Computed values

SevenNet-l3i5 (machine-learned potential) predicts that α-Al has a cell volume per atom of 16.5 Å^3/atom. When it is measured, the volume is 16.41 Å³/atom (diffraction).
vdW-DF2 gives In₇N₂P₂Sb₃ [No. 160] a N(E) within ~0.4 eV of EF of 0.147 states/eV per atom.
MACE-MPA-0 (machine-learned potential) predicts that Cu₂AgAsSeS₃ [No. 8] has a ΔEf of -0.16 eV/atom.
MS-PBEl predicts that VWB4 [Pmmm] (+1% uniaxial strain along [100]) has a N(E) within ~0.2 eV of EF of 0.405 states/eV per atom.
LC-ωPBE predicts that Cu3N [Pm-3m] (-1.6% biaxial strain in the (110) plane) has a calculated E_gap of 4.71 eV. When unstrained Cu3N (anti-ReO3, Pm-3m) is measured, the optical gap is 1.92 eV (UV-vis absorption).
HSE06+D3(BJ) predicts that Ti₂AsPSe₈ [No. 12] ((001) plane strained biaxially by -3.6%, remaining dimensions unchanged) has a N(E) within ~0.4 eV of EF of 0.231 states/eV per atom.
MACE-MPA-0 (machine-learned potential) predicts that Co4Pt5Cu [P4/mmm] has a bulk modulus of 225 GPa.
DFT (r2SCAN) gives CaInVF6 [P312] (-1% uniaxial strain along [0001]) a net spin moment of 0.22 μB per atom.
GW (G₀W₀@r²SCAN) predicts that MgBe₃Se₄ [No. 215] has a calculated E_gap of 4.17 eV.
DFT (PBEsol) predicts that Ti₂PSb [No. 194] has an optical reflectivity at a wavelength of 589 nm of 42.03 %, a RI at 589 nm of 3.085, a k (589 nm) of 2.145, a RI at 193 nm of 1.656 and a k (193 nm) of 2.433.
DFT (PBEsol) predicts that anticotunnite Li₂O (-3% (100) biaxial strain) has an E_strained − E_unstrained of 9.527 meV atom⁻¹ and a mean in-plane stress σ∥ (positive = tensile) of -6.432 GPa.
MACE-MPA-0 (machine-learned potential) gives Cs2MgH4 [I4/mmm] a ΔEf of -0.29 eV/atom.